Calculated properties

MoO4Sc [P2/c] by r2SCAN -> density ρ 5.04 g/cc, decomposition energy ΔEd (compound minus competing phases) 54 meV per atom, E_coh per atom 6.31 eV atom⁻¹
GeSc2Te4 [R-3m] by vdW-DF-cx -> density ρ 5.65 g/cc, decomposition energy ΔEd (compound minus competing phases) 59 meV per atom
BiNaO2 [C2/c] by r²SCAN+rVV10 -> volume 15.1 Å^3/atom [expt.: volume 15.60 Å³/atom (diffraction)]
AsS6Sb3 [Pmc2_1] by r2SCAN -> E_form -0.25 eV atom⁻¹
ScAsS [P4/nmm], neutral As vacancy by r²SCAN+rVV10 -> change in net magnetic moment per vacancy 0.00 Bohr magnetons
Cu2GaGePS3 [Cm] by r2SCAN -> clamped-ion permittivity ε∞ computed with the r2SCAN functional 9.54
HfO3Zn [R3c] by r2SCAN -> incompressibility 184 GPa
Ba2Cu4LaO8 [Cmmm] by r2SCAN -> volume 13.9 Å^3/atom
half-Heusler PdSbSc(310) by r2SCAN -> γ_surf 1.37 J/m2
Ni2RhZr [Cmcm] by r2SCAN -> total magnetic moment per atom 0.18 μ_B/atom
wurtz-stannite Ag2CdGeS4 by r²SCAN+rVV10 -> E_form -0.43 eV atom⁻¹
CrLi24Nb7O32 [Cm] by r2SCAN -> volume 9.1 Å^3/atom
Sc5Se8 [C2/m] by PBEsol -> shear elastic modulus 21 GPa, elastic modulus 55 GPa
Al2Ba3P4 [Pnma] by r2SCAN -> density ρ 3.97 g/cc, decomposition energy ΔEd (compound minus competing phases) -14 meV per atom, E_coh per atom 4.17 eV atom⁻¹ [expt.: Al2Ba3P4 (orthorhombic): density 4.042 g/cm³ (200 K, calculated from X-ray cell)]
CuZn3AlS5 [P1] by r²SCAN+rVV10 -> total magnetic moment per atom 0.00 μ_B/atom
AgInMg2Se4(010) [Cm] by r²SCAN+rVV10 -> γ_surf 0.51 J/m2